B<sub>4</sub>Li<sub>2</sub>O<sub>7</sub> (I4<sub>1</sub>cd, No. 110)
functional: optB88-vdW
ΔH<sub>f</sub>: -2.61 eV atom⁻¹
experiment: formation enthalpy -3390 kJ/mol (298.15 K, National Bureau of Standards selected thermochemical value)

cubic perovskite CaO<sub>3</sub>Zr
functional: r2SCANh
ΔH<sub>f</sub>: -3.42 eV atom⁻¹
experiment: CaO3Zr (Pnma): formation enthalpy -1767 kJ/mol (298 K, Kubaschewski's thermochemical tables)

filled skutterudite LaRu<sub>4</sub>Sb<sub>12</sub>
functional: PBE0
ΔH<sub>f</sub>: -0.53 eV atom⁻¹

rhombohedral perovskite CsGeI<sub>3</sub>
functional: revTPSS
ΔH<sub>f</sub>: -0.88 eV atom⁻¹